La3 O6 Y1 (P3m1, trigonal) was studied in HSE06@PBE, where its calculated maximum bandgap in the neighbourhood of the Fermi energy equals 5.649 eV and its calculated occupied-unoccupied gap equals 5.649 eV.
Within PBEsol, a neutral selenium vacancy (site 3 of 3) in Mg1 S3 Se3 Zn5 (P3m1, trigonal) (36-atom supercell) is found to have a calculated maximum bandgap in the neighbourhood of the Fermi energy of 1.624 eV and a calculated occupied-unoccupied gap of 1.624 eV.
A freestanding sheet of Al4 S1 Se1 Te2 was studied in HSE06, where its calculated maximum bandgap in the neighbourhood of the Fermi energy equals 1.992 eV and its calculated occupied-unoccupied gap equals 1.992 eV.
Within PBEsol, a mercury-for-cadmium substitution (site 5 of 7) in Cd7 Se8 Zn1 (P3m1, trigonal) (1/21 substitution) is found to have a calculated maximum bandgap in the neighbourhood of the Fermi energy of 0.433 eV and a calculated occupied-unoccupied gap of 0.433 eV.
Within B3LYP, a neutral tellurium vacancy (site 5 of 8) in Sb6 Se1 Te8 (P1, triclinic) (30-atom supercell) is found to have a calculated maximum bandgap in the neighbourhood of the Fermi energy of 0.793 eV and a calculated occupied-unoccupied gap of 0.793 eV.
A freestanding sheet of Bi3 Sb1 Te6 was studied in PBE, where its calculated maximum bandgap in the neighbourhood of the Fermi energy equals 0.824 eV and its calculated occupied-unoccupied gap equals 0.824 eV.
Sc4Y3N7 (C2/m) was studied in HSE06, where its calculated maximum bandgap in the neighbourhood of the Fermi energy equals 0.953 eV and its calculated occupied-unoccupied gap equals 0.953 eV.
Experiment gives MgZnO2 (alloy, P63mc) a band gap of 4.5 eV (film). Within PBE, a neutral Mg vacancy in MgZnO2 (R-3m) (28-atom cell) is found to have a calculated maximum bandgap in the neighbourhood of the Fermi energy of 2.553 eV and a calculated occupied-unoccupied gap of 0.000 eV.
Si substituting for Al in InAlS3 (R-3) (1 in 6) was studied in PBE+D3(BJ), where its calculated maximum bandgap in the neighbourhood of the Fermi energy equals 1.014 eV and its calculated occupied-unoccupied gap equals 0.000 eV.
Al2 As6 Ga5 P1 (Cm, monoclinic) was studied in HSE06@PBE, where its calculated maximum bandgap in the neighbourhood of the Fermi energy equals 1.647 eV and its calculated occupied-unoccupied gap equals 1.647 eV.
Sc4InN5 (R-3m) was studied in PBEsol, where its calculated maximum bandgap in the neighbourhood of the Fermi energy equals 0.392 eV and its calculated occupied-unoccupied gap equals 0.392 eV.
Ge3N4 (P31c) was studied in RPBE, where its calculated maximum bandgap in the neighbourhood of the Fermi energy equals 2.566 eV and its calculated occupied-unoccupied gap equals 2.566 eV.
In the lab, ZnS (sphalerite, F-43m) shows a band gap of 3.54 eV (298 K). ZnS (zinc(II) sulfide) (Cm, monoclinic) was studied in vdW-DF-cx, where its calculated maximum bandgap in the neighbourhood of the Fermi energy equals 2.213 eV and its calculated occupied-unoccupied gap equals 2.213 eV.
Al3 O6 Sc1 (R3, rhombohedral) was studied in optB86b-vdW, where its calculated maximum bandgap in the neighbourhood of the Fermi energy equals 5.119 eV and its calculated occupied-unoccupied gap equals 5.119 eV.
Experiment gives FeSe2 (Pnnm) a band gap of 0.9 eV. Within rSCAN, ferroselite (iron diselenide) is found to have a calculated maximum bandgap in the neighbourhood of the Fermi energy of 0.739 eV and a calculated occupied-unoccupied gap of 0.739 eV.
Ge2 Hf1 O8 Ti1 (Immm, orthorhombic) was studied in r²SCAN, where its calculated maximum bandgap in the neighbourhood of the Fermi energy equals 2.014 eV and its calculated occupied-unoccupied gap equals 2.014 eV.
Within r²SCAN, YLuTa2O8 (P2) is found to have a calculated maximum bandgap in the neighbourhood of the Fermi energy of 4.579 eV and a calculated occupied-unoccupied gap of 4.579 eV.
Within HSEsol, molybdenite (molybdenum(IV) sulfide) (P63/mmc, hexagonal) (remark: doubtful: the step to a band edge, which was taken from another method's bands, may not hold here) is found to have a calculated maximum bandgap in the neighbourhood of the Fermi energy of 1.310 eV and a calculated occupied-unoccupied gap of 1.310 eV.
Within PBE0, neutral interstitial oxygen in Ge3 N8 Si3 (R3, rhombohedral) (28-atom supercell) is found to have a calculated maximum bandgap in the neighbourhood of the Fermi energy of 4.754 eV and a calculated occupied-unoccupied gap of 4.754 eV.
A neutral sulfur vacancy in S1 Se3 W2 (P-1, triclinic) (24-atom supercell) was studied in r2SCAN+D3(BJ), where its calculated maximum bandgap in the neighbourhood of the Fermi energy equals 0.643 eV and its calculated occupied-unoccupied gap equals 0.643 eV.
As measured, undoped Cu2O (cuprite, Pn-3m) has a band gap of 2.17 eV. Within HSEsol, a neutral oxygen vacancy in cuprite dicopper oxide (48-atom supercell) is found to have a calculated maximum bandgap in the neighbourhood of the Fermi energy of 2.235 eV and a calculated occupied-unoccupied gap of 2.235 eV.
Ga1 In3 S1 Se3 (P3m1, trigonal) was studied in PBE0, where its calculated maximum bandgap in the neighbourhood of the Fermi energy equals 1.827 eV and its calculated occupied-unoccupied gap equals 1.827 eV.
Experimentally, undoped Ga0.6In0.4Sb (alloy, F-43m) has a band gap of 0.4 eV (polycrystal, 300 K, electrical and optical). Neutral antisite indium on the gallium sublattice (site 1 of 2) in Ga3 In2 Sb5 (C2, monoclinic) (30-atom supercell) was studied in r²SCAN, where its calculated maximum bandgap in the neighbourhood of the Fermi energy equals 0.265 eV and its calculated occupied-unoccupied gap equals 0.265 eV.
A phosphorus-for-germanium substitution in Ge1 Si5 (Cmc21, orthorhombic) (16.7% P substitution) was studied in r²SCAN (remark: doubtful), where its calculated maximum bandgap in the neighbourhood of the Fermi energy equals 0.362 eV.
In experiments on undoped ZnGeN2 (Pna21), the band gap is 3.2 eV. Within PBE0, a neutral germanium vacancy in ZnGeN2 (zinc germanium nitride) (R3m, rhombohedral) (biaxially strained by -0.8% in the (0001) plane (ordered-cell indices), supercell of 28 atoms) (remark: doubtful: the moment doesn't fit the electron count, so bands are partly filled on this k-mesh) is found to have a calculated maximum bandgap in the neighbourhood of the Fermi energy of 1.378 eV, a calculated occupied-unoccupied gap of 0.000 eV, a net spin magnetization integrated over the cell of 1.25 μ_B and a largest local magnetic moment (spin contribution) of 0.930 μ_B.
Experimentally, Mo1 S1 Se1 (Janus 1H monolayer, P3m1) has an optical gap of 1.75 eV (monolayer, 77 K, photoluminescence). A neutral selenium vacancy in Mo1 S1 Se1 (P-6m2, hexagonal) (24-atom supercell) was studied in LDA, where its calculated maximum bandgap in the neighbourhood of the Fermi energy equals 0.321 eV and its calculated occupied-unoccupied gap equals 0.321 eV.
Ge1 Si7 (P21/m, monoclinic) was studied in PBEsol, where its calculated maximum bandgap in the neighbourhood of the Fermi energy equals 0.389 eV and its calculated occupied-unoccupied gap equals 0.389 eV.
Within PBEsol, Hg1 Te8 Zn7 (Pm, monoclinic) is found to have a calculated maximum bandgap in the neighbourhood of the Fermi energy of 0.783 eV and a calculated occupied-unoccupied gap of 0.783 eV.
Cd1 Hg1 S3 Zn1 (P3m1, trigonal) was studied in PBE+D3, where its calculated maximum bandgap in the neighbourhood of the Fermi energy equals 0.681 eV and its calculated occupied-unoccupied gap equals 0.681 eV.
Sb1 Sc1 Se2 Te1 (R3m, rhombohedral) was studied in HSE06, where its calculated maximum bandgap in the neighbourhood of the Fermi energy equals 0.756 eV and its calculated occupied-unoccupied gap equals 0.756 eV.
Within rev-vdW-DF2, a neutral Cu interstitial in Na2O (Fm-3m) (48-atom cell) is found to have a calculated maximum bandgap in the neighbourhood of the Fermi energy of 1.598 eV and a calculated occupied-unoccupied gap of 0.000 eV.
A chlorine-for-oxygen substitution (site 5 of 6) in Cd1 Mg1 O3 Zn1 (P3m1, trigonal) (1/18 substitution) was studied in optB88-vdW, where its calculated maximum bandgap in the neighbourhood of the Fermi energy equals 0.229 eV and its calculated occupied-unoccupied gap equals 0.000 eV.